| compound | space group | system | functional | calculated direct gap E_g,dir [eV] | observed |
|---|---|---|---|---|---|
| ZnTe(110) surface | - | 6.4 Å thick film | HSE06@PBE | 2.785 | bulk ZnTe (zinc blende, F-43m): band gap = 2.25 eV |
| BN | P6̄m2 | two-dimensional structure, N = 3 layers | PBE | 4.521 | BN (hexagonal (layered), P63/mmc): smallest direct gap = 6.42 eV (film, 300 K, photocurrent excitation spectroscopy) |
| TiSiO₄(010) surface | Cmmm | 6.3 Å thick film | vdW-DF-cx | 1.436 | - |
| Cs2PtH3F3 | Fmm2 | - | HSE06 | 4.239 | - |
| SnSi2Ge3 | Imm2 | (010) surface, 6.1 Å film, hydrogen-capped | HSE06@PBE | 1.684 | - |
| ordered Si₀.₅Ge₀.₅(100) surface | C2/m | 12.8 Å layer with hydrogen surface passivation | r²SCAN | 1.114 | - |
| vacancy-ordered double perovskite Cs2PbCl6 | Fm-3m | - | HSE06@PBE | 2.564 | - |
| wurtzite BP(101̄0) surface | P6₃mc | 13.9 Å thick film | r²SCAN | 1.680 | BP (F-43m): smallest direct gap = 4.25 eV (film, photo- and electroreflectance) |